rhombohedral Hg4Pb3Se2Te5 (No. 160) was studied in DFT-r2SCAN, where its theoretical density equals 6.846 g cm⁻³, its average nearest-neighbour interatomic distance equals 2.868 Å, its lattice constant a equals 4.648 Å, its lattice parameter c equals 86.32 Å and its ⟨d_NN⟩ (Pb site, 4-fold coordination) equals 3.055 Å.
Sr4In2Ge2BiAs (Pm) was studied in DFT-PBEsol, where its theoretical density equals 5.413 g cm⁻³, its average nearest-neighbour interatomic distance equals 2.937 Å, its lattice constant a equals 7.056 Å, its lattice parameter b equals 4.603 Å, its lattice parameter c equals 9.546 Å and its conventional unit-cell parameter β equals 93.01 deg.
cubic TlCoRhTi (No. 216) was studied in DFT-r2SCAN, where its theoretical density equals 11.17 g cm⁻³, its average nearest-neighbour interatomic distance equals 2.714 Å, its lattice constant a equals 6.268 Å and its ⟨d_NN⟩ (Tl site, 8-fold coordination) equals 2.714 Å.
monoclinic Al4CuIr3 (No. 10) was studied in DFT-r2SCAN, where its theoretical density equals 11.42 g cm⁻³, its average nearest-neighbour interatomic distance equals 2.572 Å, its lattice constant a equals 4.288 Å, its lattice parameter b equals 2.919 Å, its lattice parameter c equals 8.807 Å and its conventional unit-cell parameter β equals 99.42 deg.
Measurements on In2S3 (R-3c) find a = 6.561, c = 17.57 Å (diffraction). Measurements on In2S3 (β, I41/amd) find a density of 4.63 g/cm³ (300 K). Within DFT-r2SCAN, corundum-type In2S3 is found to have a theoretical density of 4.850 g cm⁻³, an average nearest-neighbour interatomic distance of 2.568 Å, a lattice constant a of 6.602 Å, a lattice parameter c of 17.73 Å and a ⟨d_NN⟩ (In site, 6-fold coordination) of 2.640 Å.
Within DFT-r2SCAN, orthorhombic AlCuNi2 (No. 59) is found to have a theoretical density of 7.661 g cm⁻³, an average nearest-neighbour interatomic distance of 2.454 Å, a lattice constant a of 4.082 Å, a lattice parameter b of 5.324 Å, a lattice parameter c of 4.147 Å and a ⟨d_NN⟩ (Al site, 12-fold coordination) of 2.533 Å.
Within DFT-r2SCAN, ReNi4 (I4/m) is found to have a theoretical density of 12.53 g cm⁻³, an average nearest-neighbour interatomic distance of 2.490 Å, a lattice constant a of 5.619 Å, a lattice parameter c of 3.534 Å and a ⟨d_NN⟩ (Re site, 12-fold coordination) of 2.503 Å.
Within DFT-HSE06, CsPbGeO3F (P-6m2) is found to have a theoretical density of 5.282 g cm⁻³, an average nearest-neighbour interatomic distance of 2.084 Å, a lattice constant a of 5.989 Å, a lattice parameter c of 4.856 Å and a ⟨d_NN⟩ (Ge site, 3-fold coordination) of 1.680 Å.
Within DFT-r2SCAN, CdGa4P4Se (R3m) is found to have a theoretical density of 4.561 g cm⁻³, an average nearest-neighbour interatomic distance of 2.390 Å, a lattice constant a of 3.904 Å, a lattice parameter c of 49.16 Å and a ⟨d_NN⟩ (P site, 4-fold coordination) of 2.384 Å.
monoclinic Ni6Pd2Mn (No. 12) was studied in DFT-PBEsol, where its theoretical density equals 9.818 g cm⁻³, its average nearest-neighbour interatomic distance equals 2.468 Å, its lattice constant a equals 10.81 Å, its lattice parameter b equals 3.566 Å, its lattice parameter c equals 5.727 Å and its conventional unit-cell parameter β equals 108.2 deg.
As measured, Co2Pu (Fd-3m) has a density of 13.35 g/cm³ (Cu2Mg type, X-ray) and a = 7.075 Å (Cu2Mg type, X-ray diffraction). cubic Co2Pu (No. 227) was studied in DFT-PBEsol (remark: doubtful), where its theoretical density equals 14.51 g cm⁻³, its average nearest-neighbour interatomic distance equals 2.587 Å, its lattice constant a equals 6.920 Å and its ⟨d_NN⟩ (Co site, 6-fold coordination) equals 2.447 Å.
rhombohedral VAu3SSe3 (No. 160) was studied in DFT-HSE06, where its theoretical density equals 6.986 g cm⁻³, its average nearest-neighbour interatomic distance equals 2.373 Å, its lattice constant a equals 8.394 Å, its lattice parameter c equals 10.64 Å and its ⟨d_NN⟩ (Au site, 4-fold coordination) equals 2.531 Å.
CsKSe (P4/nmm) was studied in DFT-HSE06, where its theoretical density equals 3.434 g cm⁻³, its average nearest-neighbour interatomic distance equals 3.377 Å, its lattice constant a equals 5.308 Å, its lattice parameter c equals 8.615 Å and its ⟨d_NN⟩ (K site, 12-fold coordination) equals 3.711 Å.
trigonal Hg2BeSSe2 (No. 156) was studied in DFT-r2SCAN, where its theoretical density equals 8.348 g cm⁻³, its average nearest-neighbour interatomic distance equals 2.651 Å, its lattice constant a equals 3.761 Å, its lattice parameter c equals 9.746 Å and its ⟨d_NN⟩ (Be site, 6-fold coordination) equals 2.502 Å.
trigonal Ag3Ni6Ru (No. 156) was studied in DFT-r2SCAN, where its theoretical density equals 9.923 g cm⁻³, its average nearest-neighbour interatomic distance equals 2.503 Å, its lattice constant a equals 2.661 Å, its lattice parameter c equals 21.20 Å and its ⟨d_NN⟩ (Ni site, 12-fold coordination) equals 2.601 Å.
In experiments on RuSe2 (pyrite, Pa-3), the density is 8.25 g/cm³. tetragonal RuSe2 (No. 136) was studied in DFT-r2SCAN (remark: doubtful), where its theoretical density equals 7.058 g cm⁻³.
Within r²SCAN+D3(BJ), monoclinic Sn2NbTe6 (No. 12) is found to have a theoretical density of 6.554 g cm⁻³, an average nearest-neighbour interatomic distance of 2.848 Å, a lattice constant a of 14.57 Å, a lattice parameter b of 3.918 Å, a lattice parameter c of 9.928 Å and a conventional unit-cell parameter β of 101.5 deg.
Within DFT-HSE06, tetragonal K2TeI6 (No. 87) is found to have a theoretical density of 4.043 g cm⁻³, an average nearest-neighbour interatomic distance of 3.112 Å, a lattice constant a of 8.089 Å, a lattice parameter c of 12.14 Å and an average distance from the I site to the atoms in its nearest-neighbour shell of 2.933 Å.
Within DFT-r2SCAN, monoclinic InFeO4 (No. 14) is found to have a theoretical density of 5.990 g cm⁻³, an average nearest-neighbour interatomic distance of 1.869 Å, a lattice constant a of 5.464 Å, a lattice parameter b of 4.691 Å, a lattice parameter c of 5.395 Å and a conventional unit-cell parameter β of 109.8 deg.
Rb2SrSn2Se4 (C2/m) was studied in DFT-HSE06, where its theoretical density equals 4.428 g cm⁻³, its average nearest-neighbour interatomic distance equals 2.891 Å, its lattice constant a equals 18.19 Å, its lattice parameter b equals 4.262 Å, its lattice parameter c equals 8.855 Å and its conventional unit-cell parameter β equals 117.5 deg.
monoclinic SnBePSb (No. 9) was studied in DFT-r2SCAN, where its theoretical density equals 4.921 g cm⁻³, its average nearest-neighbour interatomic distance equals 2.351 Å, its lattice constant a equals 8.137 Å, its lattice parameter b equals 8.130 Å, its lattice parameter c equals 6.983 Å and its conventional unit-cell parameter β equals 125.0 deg.
rhombohedral AlGa6N3As4 (No. 160) was studied in DFT-r2SCAN, where its theoretical density equals 5.310 g cm⁻³, its average nearest-neighbour interatomic distance equals 2.139 Å, its lattice constant a equals 3.669 Å, its lattice parameter c equals 63.35 Å and its ⟨d_NN⟩ (As site, 4-fold coordination) equals 2.369 Å.
Within DFT-r2SCAN, trigonal Co6MnTiSc4 (No. 164) (remark: doubtful) is found to have a theoretical density of 6.046 g cm⁻³, an average nearest-neighbour interatomic distance of 2.577 Å, a lattice constant a of 5.062 Å, a lattice parameter c of 7.876 Å and a ⟨d_NN⟩ (Co site, 12-fold coordination) of 2.707 Å.
tetragonal Fe4CoPd (No. 123) was studied in DFT-PBEsol, where its theoretical density equals 9.090 g cm⁻³, its average nearest-neighbour interatomic distance equals 2.460 Å, its lattice constant a equals 2.783 Å, its lattice parameter c equals 9.172 Å and its ⟨d_NN⟩ (Fe site, 12-fold coordination) equals 2.581 Å.
monoclinic ordered Li0.5Na0.5BiTe2 (No. 10) was studied in DFT-PBEsol, where its theoretical density equals 6.552 g cm⁻³, its average nearest-neighbour interatomic distance equals 3.101 Å, its lattice constant a equals 7.623 Å, its lattice parameter b equals 4.402 Å, its lattice parameter c equals 7.667 Å and its conventional unit-cell parameter β equals 109.3 deg.
Within DFT-r2SCAN, tetragonal Ag8Ge (No. 139) is found to have a theoretical density of 9.973 g cm⁻³, an average nearest-neighbour interatomic distance of 2.887 Å, a lattice constant a of 8.784 Å, a lattice parameter c of 4.038 Å and a ⟨d_NN⟩ (Ag site, 12-fold coordination) of 2.904 Å.
tetragonal Ga2ZnIr2Co2Ni (No. 99) was studied in DFT-r2SCAN, where its theoretical density equals 12.75 g cm⁻³, its average nearest-neighbour interatomic distance equals 2.486 Å, its lattice constant a equals 4.152 Å, its lattice parameter c equals 5.785 Å and its ⟨d_NN⟩ (Ni site, 14-fold coordination) equals 2.691 Å.
Within r²SCAN+rVV10, BiAs2GaSe2Te4 (Pm) is found to have a theoretical density of 6.452 g cm⁻³, an average nearest-neighbour interatomic distance of 2.727 Å, a lattice constant a of 7.233 Å, a lattice parameter b of 4.008 Å, a lattice parameter c of 19.70 Å and a conventional unit-cell parameter β of 98.71 deg.
Within DFT-r2SCAN, orthorhombic PtNb2Hf3 (No. 65) is found to have a theoretical density of 13.33 g cm⁻³, an average nearest-neighbour interatomic distance of 2.883 Å, a lattice constant a of 4.664 Å, a lattice parameter b of 14.17 Å, a lattice parameter c of 3.454 Å and an average distance from the Hf site to the atoms in its nearest-neighbour shell of 3.071 Å.
In the lab, ZrO2 (Fm-3m) shows a density of 5.9 g/cm³ (cubic, stabilised with CaO) and a = 5.1 Å (fluorite). cubic ZrO2 (Fm-3m) was studied in DFT-PBEsol, where its theoretical density equals 6.290 g cm⁻³, its average nearest-neighbour interatomic distance equals 2.194 Å, its lattice constant a equals 5.067 Å and its ⟨d_NN⟩ (Zr site, 8-fold coordination) equals 2.194 Å.
Within DFT-r2SCAN, Nb3Ni2AgAl15 (Cm) is found to have a theoretical density of 4.536 g cm⁻³, an average nearest-neighbour interatomic distance of 2.667 Å, a lattice constant a of 5.036 Å, a lattice parameter b of 8.737 Å, a lattice parameter c of 15.22 Å and a conventional unit-cell parameter β of 96.38 deg.
monoclinic AlGaNSb (No. 8) (ordering with Cm symmetry, 50% of pairs unlike) was studied in DFT-r2SCAN, where its theoretical density equals 5.254 g cm⁻³, its average nearest-neighbour interatomic distance equals 2.129 Å, its lattice constant a equals 12.12 Å, its lattice parameter b equals 7.355 Å, its lattice parameter c equals 8.901 Å and its conventional unit-cell parameter β equals 132.2 deg.